orthorhombic nickel monoboride (#63); r²SCAN; volume 7.9 A^3/atom [measured: volume 8.02 Å³/atom (diffraction)]
monoclinic Li$_{3}$Ni$_{4}$SbO$_{8}$ (#12); r²SCAN+U; volume 9.4 A^3/atom
monoclinic Rb$_{2}$NaVO$_{4}$ (#11); HSE06; theoretical direct gap E$_{g}$^dir 5.75 eV
orthorhombic BaCu$_{2}$P$_{4}$ (#70); r²SCAN; modulus of rigidity 46 GPa; modulus of elasticity in tension 115 GPa